{"formula": "LuNiIn2", "sg": "Cmcm", "case": "(010) surface, no spin", "xc": "r²SCAN", "E_surf [J/m2]": 1.16}
{"formula": "hexagonal Mg1 Mo1 N2", "sg": "P6̄m2", "xc": "HSE", "computed minimum direct band gap [eV]": 2.18, "computed fundamental gap including spin–orbit effects [eV]": 1.11}
{"formula": "tetragonal Fe1 O6 Ti2", "sg": "P4₂/mnm", "xc": "r2SCAN+U", "computed minimum direct band gap [eV]": 0.71}
{"formula": "HfZr11Si6", "sg": "Fmm2", "xc": "r²SCAN", "total magnetic moment per atom [μB/atom]": 0.00}
{"formula": "tetragonal Ge4 In1 K1 Se10", "sg": "I4̄", "xc": "r2SCAN+rVV10", "formation energy from the elements [eV/atom]": -0.46}
{"formula": "rhombohedral In22 Mg1 S48 Sc8 Tc1", "sg": "R3", "xc": "HSE", "computed bandgap energy [eV]": 1.97}
{"formula": "Hf2Ta6N9", "sg": "P-6m2", "xc": "r²SCAN", "cell volume per atom [A^3/atom]": 11.7}
{"formula": "Ag2PbMgS4", "sg": "I-4", "xc": "r2SCAN+rVV10", "bulk elastic modulus [GPa]": 57}
{"formula": "monoclinic As2 Ba4 Ga1 K1 Te3(111̄) slab", "sg": "P2₁/c", "xc": "r2SCAN+rVV10", "E_surf [J/m2]": 0.49}
{"formula": "rhombohedral Br1 H2 Sc1", "sg": "R3̄m", "xc": "an optimally tuned hybrid (PBE-based, with a spin-orbit correction)", "computed difference between the minimum direct gap and the fundamental gap with the optimally tuned hybrid functional [eV]": 0.19}
{"formula": "cubic Pt1 Si2", "sg": "Pa3̄", "xc": "r²SCAN", "D_calc [g cm⁻³]": 8.20, "ΔE vs. competing phases [meV atom⁻¹]": 202, "cohesion energy [eV/atom]": 5.26, "DOS at EF [per eV per atom]": 0.52}
{"formula": "orthorhombic B5 C1 N4(010) slab", "sg": "Pmma", "xc": "r²SCAN", "E_surf [J/m2]": 2.80}
{"formula": "KNi10Si5", "sg": "P4/m", "xc": "r²SCAN", "D_calc [g cm⁻³]": 5.75, "ΔE vs. competing phases [meV atom⁻¹]": 190, "cohesion energy [eV/atom]": 4.73, "DOS at EF [per eV per atom]": 0.38}
{"formula": "orthorhombic Ge1 O2", "sg": "Pbca", "xc": "r²SCAN", "computed bandgap energy [eV]": 2.81, "lab value": "Ge1 O2 (rutile, P42/mnm): band gap 4.68 eV (10 K, optical absorption)"}
{"formula": "orthorhombic As2 Ga4 O9", "sg": "Pbam", "xc": "r2SCAN+rVV10", "cell volume per atom [A^3/atom]": 12.2}
{"formula": "monoclinic Ga2 La3 Se7", "sg": "P2₁", "xc": "r2SCAN+rVV10", "modulus of rigidity (G) [GPa]": 23, "modulus of elasticity in tension [GPa]": 61}